DFT results

Lu$_2$C$_3$N$_6$ (C2/m) / DFT (r2SCAN) / volume: 12.1 Å³/atom; vs measured: Lu2C3N6 (R32): volume 15.16 Å³/atom (293 K, diffraction)
dinitrogen oxide (Pnma), applied [001]–[100] shear of +2.25% / r2SCAN+D3(BJ) / mean electron mass: 1.93 m_e
tetragonal indium(II) telluride, uniaxial strain ∥ [001]: +0.8% / DFT (r2SCAN) / onset of strong absorption (10 per μm): 1.884 eV / reflectance at 589 nm: 42.21 % / refractive index at 589 nm: 4.584 / extinction coefficient at 589 nm: 0.738 / refractive index at 193 nm: 1.043 / extinction coefficient at 193 nm: 2.161
pyrite-type GeN2 (Pa-3), -0.5% biaxial strain in the (001) plane / HSEsol / calculated band gap: 3.86 eV
Hg$_3$CdMg$_2$O$_6$ (C2/m) / MACE-MPA-0 (machine-learned potential) / bulk modulus: 87 GPa
AgLiWO4 (I-4), on the lattice of NaLiWO4 / PET-OMat-S (machine-learned potential) / elastic constant C44: 14.95 GPa / Poisson's ratio (Hill average): 0.354 / longitudinal speed of sound in a polycrystal: 3.024 km/s / transverse speed of sound in a polycrystal: 1.438 km/s / elastic Debye temperature: 187.3 K
In2Ga2Al3Sb7 (R3m) / PET-MAD-S 1.6 (machine-learned potential) / energy of formation: -0.23 eV/atom
Hg$_3$BeS$_4$ (P$\bar{4}$3m), biaxial ε$_∥$ = +2.4%, (001) plane / DFT-PBEsol / mean electron mass: 0.08 m_e